DFT results

DFT (PBE) predicts that the (010) surface of niobia (Nb₂O₅) (Pmmn) (19.3 Å thick) has an E_vac − E_CBM of 4.55 eV. When Nb2O5 (phase not stated) is measured, the electron affinity is 4.25 eV.
AM05 predicts that a substitutional Co impurity at the Ni site in NiTiSi₂ (Pmmm) (substituted fraction x = 1/8) (remark: doubtful: it includes the strain energy of another functional's geometry) has a substitutional energy of 0.11 eV.
PET-MAD-S 1.6 (machine-learned potential) gives Ti₂HfN₃ (P3̄m1) a bulk modulus of 236 GPa.
PET-OMAD-S (machine-learned potential) gives the (001) surface of rutile (titanium(IV) oxide) (5.9 Å thick) a surface energy σ of 1.10 J/m^2. Measurements on TiO2 (rutile, P42/mnm) find a mean surface energy of 2.2 J/m² (surface enthalpy).
r2SCAN meta-GGA gives the D0a AlCu₃(100) surface (8.3 Å thick) a D(E) averaged from about 0.2 eV below to about 0.2 eV above E_F of 0.358 states/eV per atom.
DFT (PBEsol) gives the MnP-type nickel monosilicide(100) surface (Pnma) (10.2 Å thick) a mean nearest-neighbour (NN) spacing of 2.264 Å, a vertical distance between the film's topmost and bottommost nuclei of 9.272 Å and a minimum distance between any two atoms of 2.224 Å.
DFT (PBE) predicts that a substitutional Sn impurity at the In site (next to 1 As and 3 P) in In₃NPAs (P3m1) (dopant: Sn, 5.56%) has a calculated occupied-unoccupied gap of 0.000 eV.
rev-vdW-DF2 predicts that the (001) surface of Nb (Im-3m) (9.9 Å film) (remark: doubtful: it includes the strain energy of another functional's geometry) has a surface energy σ of 2.61 J/m^2. Experimentally, Nb (Im-3m) has a mean surface energy of 2.1 J/m² (high temperature, near melting point).
DFT (PBE) gives Si substituting for As in zinc-blende InAs (F-43m) (1 in 16) a substitutional energy of 1.41 eV.
DFT (PBE) gives the Zn₃O₂S(100) surface (Imm2) (3.5 Å thick) an E_vac − E_CBM of 3.71 eV.
PBE+D3 predicts that a neutral N interstitial in HgLi (R3̄m) (Li-rich limit, 32-atom supercell) (remark: doubtful: it includes the strain energy of another functional's geometry) has an E_form of 0.35 eV.
r²SCAN+rVV10 gives Bi substituting for Zr (3-fold site) in ZrWN2 (P-6) (16.7% Bi) a D(E) averaged from about 0.4 eV below to about 0.4 eV above E_F of 0.192 states/eV per atom.
r2SCAN meta-GGA predicts that the NiPdGe₂(100) surface (Pmn2₁) (8.8 Å thick) has a D(E) averaged from about 0.2 eV below to about 0.2 eV above E_F of 0.469 states/eV per atom.
PET-OMAD-S (machine-learned potential) gives ZnHg2S2Se (P1) an E_form of -0.37 eV atom⁻¹.
SevenNet-0 (machine-learned potential) predicts that Pb substituting for Hf in Hf2Zr2C3N (R-3m) (1 in 8) has a substitutional energy of 6.00 eV.
DFT (PBEsol) gives the AgNi(112̄0) surface (P6̄m2) (5.4 Å thick) (remark: doubtful) a magnetization M of 0.21 μB/atom.
DFT (PBE) gives Al substituting for Ge in Si2GeO6 (C2) (1 in 4) a calculated largest gap near E_F of 4.443 eV and a calculated occupied-unoccupied gap of 0.000 eV.
DFT (PBEsol) predicts that the AlCuAg₂(010) surface (Cm) (7.4 Å thick) has a D(E) averaged from about 0.2 eV below to about 0.2 eV above E_F of 0.353 states/eV per atom.
r2SCAN meta-GGA gives ordered Mg₀.₇Cd₀.₁Zn₀.₂S₀.₆Se₀.₄ (P1) a volume per atom of 23.5 Å^3/atom.
revPBE gives W substituting for Zr in HfZrN2 (P4/mmm) (under -0.8% of biaxial strain in the (001) plane, 1 in 8) (remark: doubtful) a D(E) averaged from about 0.4 eV below to about 0.4 eV above E_F of 0.302 states/eV per atom.
DFT (PBEsol) gives the ordered InTe₀.₅S₀.₅(100) surface (Pmn2₁) (4.3 Å thick) (remark: doubtful: it includes the strain energy of another functional's geometry) a surface energy σ of 0.27 J/m^2.
HSE06@PBE gives the (100) surface of stishovite (SiO2) (P42/mnm) (19.0 Å film) a calculated minimum vertical band gap of 6.392 eV. When bulk SiO2 (P42/mnm) is measured, the optical gap is 8.75 eV (single crystal, 290 K, optical absorption threshold).
GFN1-xTB (tight binding) predicts that Pt5S2Se8 (P-3m1) has a D(E) averaged from about 0.4 eV below to about 0.4 eV above E_F of 0.323 states/eV per atom.
r2SCAN meta-GGA predicts that the Tl₂Au(101) surface (I4/mcm) (4.4 Å thick) (remark: doubtful: it includes the strain energy of another functional's geometry) has a surface energy σ of 0.36 J/m^2.
DFT (PBEsol) gives the (001) surface of AgCu (P4/nmm) (21.5 Å film) a surface energy σ of 1.16 J/m^2.
DFT (PBEsol) predicts that marcasite-type FeSe2 (Pnnm) (remark: doubtful: it includes the strain energy of another functional's geometry) has an E_form of -0.46 eV atom⁻¹. As measured, it has a formation enthalpy of -108.7 kJ/mol (powder, 298.15 K, assessed thermochemical data).
MACE-MPA-0 (machine-learned potential) gives a sheet of BiSbI₅Br (remark: doubtful: the cell and its end members may not have kept one structure) a mixing energy relative to isostructural BiSbI₆ and BiSbBr₆ sheets of 3.010 meV atom⁻¹.
r2SCAN meta-GGA gives a neutral O vacancy in a sheet of CaH2O2 (35-atom cell) (remark: doubtful) an E_vac − E_CBM of 0.99 eV.
DFT (PBE) gives the (10-10) surface of RbC8 (P6/mmm) (12.9 Å film) a surface energy σ of 2.35 J/m^2.
DFT-LDA predicts that the (001) surface of CuAuSn (I4/mmm) (12.8 Å film) has a surface energy σ of 1.05 J/m^2.
PET-MAD-S 1.6 (machine-learned potential) predicts that WTa₄C₅ (Immm) has a volume per atom of 10.9 Å^3/atom.
HSE06 hybrid DFT gives the ordered Hg₀.₅Zn₀.₅Te(112̄0) surface (R3m) (6.7 Å thick) an E_vac − E_CBM of 3.68 eV.